Computed values

Within scattering in proportion to the density of states in r²SCAN with spin-orbit coupling, BaSiH6 (space group R-3m) (temperature: 600, doping: 21) is found to have a Seebeck coefficient with 10²¹ holes per cm³ at 600 K, with scattering in proportion to the density of states of 60 μV/K.
Within r2SCAN, NaBF4 (space group I41/a) is found to have a volume of 10.7 Å³/atom. When NaBF4 (Cmcm) is measured, the volume is 12.11 Å³/atom (diffraction).
Within PBEsol, MgZrHg6 (space group Fm-3m) is found to have a formation energy of -0.17 eV/atom.
rhabdophane-type YPO4 was studied in r2SCAN, where its net magnetic moment equals 0.00 μB/atom.
TlInBr2 (space group Fm-3m) was studied in r²SCAN with spin-orbit coupling, where its inversion energy by r2SCAN (negative if inverted) equals 1.55 eV.
Within r2SCAN, B2 PdHf is found to have a net magnetic moment of 0.00 μB/atom.
Within HSE06+D3, ZrHg3Se2Cl6 (space group P21/c) is found to have a formation energy of -1.21 eV/atom.
Within r²SCAN, for the best-conducting or the mean polarisation, CaCu2Al3 (space group P6/mmm) (remark: above a zero of ε1 at 1.02 eV that is too damped to count) is found to have an energy of the lowest plasmon for the best-conducting or the mean polarisation of 14.65 eV.
Within DD-RSH-CAM with spin-orbit coupling, monoclinic Ga2S3 is found to have a calculated band gap of 3.52 eV. As measured, it has a band gap of 2.8 eV.
Within a learned potential, Reuss's bound at 300 K, on a structure that the potential relaxed and DFT didn't, garnet-type Cr2Li3Na3F12 is found to have a Reuss bulk modulus at 300 K by a learned potential of 42.4 GPa.
Sn2Ca2S3I2 (space group P-3m1) was studied in r2SCAN, where its mean electron effective mass equals 0.45 m_e.
LaSr2SbO6 (space group P21/c) was studied in Boltzmann equation in r²SCAN, where its mean lattice thermal conductivity at 300 K by the Boltzmann equation in r2SCAN equals 2.26 W/(m K).
defect chalcopyrite In2HgTe4 was studied in r2SCAN, where its density equals 6.15 g/cm³, its energy above competing phases equals -22 meV/atom and its cohesive energy equals 2.46 eV/atom. In the lab, it shows a density of 6.3 g/cm³ (defect chalcopyrite, structure assignment marked uncertain).
Within r²SCAN+D4, averaged at 300 K, ScOBr (space group Pmmn) is found to have a mean hole mass of 1.71 mₑ.
Within r2SCAN, InCuMg (space group P-62m) is found to have a net magnetic moment of 0.00 μB/atom.
Within PET-OMAD, anharmonic (SCPH), static frequency at 300 K (on a structure that the potential relaxed and DFT didn't), BaPb2Sn2Te5 (space group C2/m) (temperature: 300) is found to have a static frequency of the lowest optical mode at Γ at 300 K by SCPH in a learned potential of 24 cm⁻¹.
Li2ThP2 (space group P-3m1) was studied in HSE06+D3, of the electrons alone, at long wavelengths, where its birefringence equals 0.467 and its refractive index equals 3.062.
YTlSe2 (space group R-3m) was studied in evGW0, where its calculated band gap equals 2.23 eV.
Sn3YSb4 (space group Pm-3m) was studied in PBEsol, where its calculated band gap equals 0.00 eV.
Within DD-RSH-CAM with spin-orbit coupling, ZnBeSe4C4N4 (space group P-4) is found to have a calculated band gap of 6.14 eV.
Within r²SCAN+rVV10, Cs2Sr2BiAs (space group P4mm) is found to have a volume of 44.7 Å³/atom.
Within r2SCAN, VScO4 (space group P-43m) is found to have a static dielectric constant of 12.9.
Within r2SCAN, GaBiO3 (space group Pm) is found to have an energy above competing phases of 28 meV/atom.
BeSiP2 (space group P-4m2) was studied in HSE06, where its calculated band gap equals 1.67 eV.